Simulation summary

La2Rh2Ge in C2/c
functional: phonons alone in PBEsol, at 300 K
electron λ_mfp(300 K): 1.7 nm

Zn4InGaO7 in P63/mmc
functional: DFT (r2SCAN)
volumetric mass density: 6.06 g/cm^3
decomposition energy (negative if stable): 13 meV per atom
cohesive energy: 4.15 eV atom⁻¹

TiV2O4 in Cmmm
functional: hybrid DFT (HSE06)
calculated E_gap: 1.34 eV

Sc2InAl in P4/mmm
functional: DFT (r2SCAN)
V/N: 20.8 Å³/atom

Y6As5 in C2/m, (10-1) surface
functional: DFT (PBEsol)
surface formation energy: 0.79 J m⁻²

MgZnO2 in P3m1, wavelength: 589
functional: HSE06 with independent particles, at 589 nm
index of refraction at λ = 589 nm (HSE06, if hν is below the direct bandgap): 1.77
HSE06 birefringence at 589 nm (if below the direct band gap): 0.001

wurtzite-stannite Cu2MgSiS4
functional: strained cells' stresses (r2SCAN+rVV10)
longitudinal modulus C_L as entered in AMSET: 124 GPa

Cu2BeGeTe4 in I-4
functional: r2SCAN's bands fitted to HSE06's (with spin-orbit coupling)
E_CBM − E_VBM of the bands used (HSE06+SOC): 0.52 eV

chalcopyrite CdSiAs2 in I-42d
functional: G0W0 with spin-orbit coupling
calculated E_gap: 1.45 eV
measured: band gap = 1.55 eV (chalcopyrite, at Γ)

Ag2CdSnSeS3 in Cm
functional: Boltzmann equation in r2SCAN+rVV10
mode-averaged phonon linewidth normalized by frequency at room temperature in r2SCAN with van der Waals corrections: 8.9 %

Fe(SCN)2 in C2/m
functional: hybrid DFT (HSE06)
calculated E_gap: 2.98 eV
measured: band gap = 3.2 eV (powder, diffuse reflectance)

SrRhP in P21/c
functional: r2SCAN+rVV10
ΔH_f: -1.10 eV atom⁻¹

Er2Pd3In in P-3m1
functional: DFT (r2SCAN)
bulk modulus: 111 GPa

La6Ir3Sn in I4/mcm
functional: DFT (r2SCAN)
bulk modulus: 61 GPa

cadmoindite (CdIn2S4)
functional: hybrid DFT (HSE06)
ΔH_f: -0.73 eV atom⁻¹

V6PdGa in Pm-3
functional: DFT (r2SCAN)
modulus of elasticity in shear: 84 GPa
modulus of elasticity: 215 GPa

Pr4SiSe3 in I4/mmm
functional: r2SCAN+rVV10
V/N: 27.4 Å³/atom

AgZn2GaS4 in I-4, temperature: 600, bands: hse06, carriers: holes, doping: 19
functional: AMSET without the carriers' screening of phonons (r2SCAN's bands fitted to HSE06's, with spin-orbit coupling)
thermoelectric power from AMSET for 10¹⁹ holes/cm³ at 600 K: 462 uV/K
AMSET power factor S²σ at optimal hole doping at 600 K: 11.5 μW/(cm K²)
maximum p-type power factor along the best axis at 600 K from AMSET: 12.3 μW/(cm K²)
best-to-worst-axis S²σ ratio at 600 K from AMSET, at the hole concentration that maximises the best-axis S²σ: 1.2
peak p-type ZT at 600 K with an assumed lattice thermal conductivity: 0.47

PbHf(BO3)2 in R-3, temperature: 300
functional: Boltzmann equation in PET-MAD, on a structure that the potential relaxed and DFT didn't
κ_C/(κ_P + κ_C) at room temperature (phonon BTE, ML potential): 12.21 %
Γ_4ph/Γ_total of heat-carrying modes (300 K, BTE, ML potential): 11.6 %
κ-weighted median phonon MFP (MLIP, BTE, 300 K): 6.2 nm
a-axis lattice thermal conductivity at room temperature (BTE, machine-learned potential): 2.80 W m⁻¹ K⁻¹
κ_L along b at room temperature (BTE, MLIP): 2.80 W m⁻¹ K⁻¹
lattice thermal conductivity along the c axis at room temperature (BTE, MLIP): 2.14 W m⁻¹ K⁻¹

ScInS3 in I41/amd
functional: r2SCAN+rVV10
ΔH_f: -1.46 eV atom⁻¹

pyrochlore La2Hf2O7 in Fd-3m
functional: DFT (r2SCAN)
V/N: 14.2 Å³/atom

ZnGeAsP in Cc, temperature: 300, grain: 20
functional: Boltzmann equation in r2SCAN
κ_l,avg (300 K, phonon BTE, r2SCAN): 21.92 W m⁻¹ K⁻¹
r2SCAN BTE phonon thermal conductivity κ_ph in the direction of poorest heat conduction at room temperature: 20.46 W m⁻¹ K⁻¹
lattice thermal conductivity anisotropy ratio κ_max/κ_min at room temperature (BTE, r2SCAN): 1.17
average phonon linewidth-to-frequency ratio at room temperature from the Boltzmann transport equation with r2SCAN: 0.71 %
relative coherence contribution to the lattice thermal conductivity at room temperature (BTE, r2SCAN): 0.36 %
direction-averaged κ_L (r2SCAN, 300 K, 20 nm grains): 3.73 W m⁻¹ K⁻¹

C12H5N18 in P-1
functional: r2SCAN+rVV10
modulus of elasticity in shear: 18 GPa
modulus of elasticity: 45 GPa

Nb2ReB2 in P4/mbm
functional: the Boltzmann equation for a metal (r2SCAN, scaled by Ziman's formula, with PBEsol's spin-orbit correction)
r2SCAN Ziman electron-phonon resistivity at 77 K, SOC-corrected where applicable: 2.10 μΩ-cm